Crystal	Symmetry	Case	measured	Functional	Remark	Result
HfSiC₂	P3m1	neutral point defect V_Hf (site 2 of 4), cell size N_atoms = 48	-	DFT (r2SCAN)	-	mean outward shift of the defect site's first shell of neighbours 0.102 Å; largest shift of a host atom 0.147 Å
Sc2AuAl3	P63/mmc	(10-10) surface, 9.3 Å film	-	BEEF-vdW	-	density of states within about 0.2 eV of the Fermi level 0.917 states/eV per atom
NiPdZn10	Imm2	-	-	DFT-PBEsol	-	volume 13.3 Å³ per atom
CaNi₄Sn₆	I4̄2m	-	-	r²SCAN-L	-	density of states within about 0.4 eV of the Fermi level 0.531 states/eV per atom
IrCo₅Ni	I4mm	-	-	BEEF-vdW	doubtful: it includes the strain energy of another functional's geometry	formation energy 0.08 eV per atom
W₂PtPd₃	-	thin film exposing the (110) face, ~9 Å thick, indexed on the ordered crystal's axes, outermost Pd replaced by Cu	-	DFT (r2SCAN)	-	work function 4.97 eV
Sc6AgTe2	P-62m	-	-	OFR2	-	density of states within about 0.4 eV of the Fermi level 1.058 states/eV per atom
PdSe₆I₂	P1̄	isolated sheet, 1 ML	-	r²SCAN+D3(BJ)-ATM	-	mean electron effective mass 1.08 electron masses
Sc₄Ru₃In	P4/mmm	point defect Zr_Sc, 1 of 16 replaced	-	DFT (r2SCAN)	-	substitution energy -0.08 eV
MgPt₃	Pm3̄m	neutral point defect Pt_Mg, cell size N_atoms = 32	-	DFT-PBEsol	-	density of states within about 0.4 eV of the Fermi level 0.801 states/eV per atom
HfTe	P6̄m2	(112̄0) surface plane, film 11.1 angstroms in thickness	-	r²SCAN+SOC	doubtful: it includes the strain energy of another functional's geometry	surface energy 1.08 J/m²
Pb2SSe	I41/amd	-	PbS0.5Se0.5 (alloy, Fm-3m): band gap 0.33 eV (300 K)	hybrid DFT (HSE06)	-	theoretical smallest direct gap 0.798 eV